Computed values

MoSeTe (R3m, rhombohedral) ((0001) biaxial strain, ε = +2.4%) was studied in HSE06@PBE, where its theoretical min. direct gap equals 1.700 eV.
B4AlSbAs4 (Cm, monoclinic) (shear strain of +1.5% between the [010] and [001] directions) was studied in DFT (PBE), where its average nearest-neighbor distance equals 2.141 Å, its d_min(B–first shell) equals 2.083 Å and its longest B–neighbour distance in the first coordination sphere equals 2.304 Å.
CoNi4Si10 (Immm, orthorhombic) was studied in PET-OMat-S (machine-learned potential), where its formation energy from the elements equals -0.4 eV atom⁻¹.
Within DFT (PBEsol), ε-Cu3Sn (Pmmn, orthorhombic) is found to have a density of states N(E) averaged over approximately EF ± 0.2 eV of 0.271 states/eV per atom.
Within DFT-LDA, Ga2Se2Te (R3m) is found to have a cell volume per atom of 23 Å³/atom. In experiments on Ga2Se2Te (I41md), the volume is 28.26 Å³/atom (diffraction).
Within DFT (PBEsol), Mn3PtZn4 (Cmmm) (spins ferromagnetic) is found to have a magnetic moment of 1.1 μ_B/atom.
CsKAgLaCl6 (F-43m, cubic) was studied in r2SCAN meta-GGA, where its formation energy from the elements equals -2.1 eV atom⁻¹.
MnCo3 (P-6m2, hexagonal) was studied in DFT (PBE), where its density of states N(E) averaged over approximately EF ± 0.2 eV equals 1.354 states/eV per atom, its ⟨vF⟩ equals 2.640 10⁵ m/s, its electron spin polarization in an energy window around EF equals -20.91 %, its largest on-site spin moment equals 1.620 μB, its orientationally averaged unscreened plasma frequency equals 5.641 eV and its ħω_p,ab equals 6.093 eV. Experimentally, Co0.75Mn0.25 (alloy, Fm-3m) has an ordered moment of 0.6 μB (for Co, average moment).
Within PET-MAD-S 1.6 (machine-learned potential), ZnSnN2 (Ima2) is found to have a lowest q = 0 optical phonon frequency ν_opt (minus sign if imaginary) of -132.6 1/cm.
Within r2SCAN meta-GGA, SnSi3 (R3m) (+1.5% uniaxial strain along [11-20]) is found to have a theoretical min. direct gap of 0.493 eV.
HfGeO4 (P-4m2, tetragonal) was studied in DFT (PBE) (remark: doubtful: it includes the strain energy of another functional's geometry), where its formation energy from the elements equals -2.3 eV atom⁻¹.
V2Sn2S7Se (P3m1, trigonal) (uniaxial strain ∥ [11-20]: -2%) was studied in PBE+D3(BJ), where its magnetic moment equals 0.2 μ_B/atom.
OsIrTe4 (P2/m, monoclinic) was studied in rVV10, where its average of the 3 shortest interatomic distances from the Te site equals 2.710 Å.
Cu3Au-type Ag3Au was studied in DFT (PBE) (remark: without LO-TO splitting), where its highest optical phonon frequency at Γ equals 154 1/cm.
ZrHf2NbN4 (Cmmm, orthorhombic) (uniaxial strain ∥ [010]: +1.2%) was studied in DFT (PBEsol), where its cell volume per atom equals 11 Å³/atom.
wurtzite GaN (P6_3mc, hexagonal) (uniaxial strain ∥ [1-100]: +1%) was studied in WC (remark: doubtful), where its uniaxial normal stress (compression negative) equals 2.533 GPa.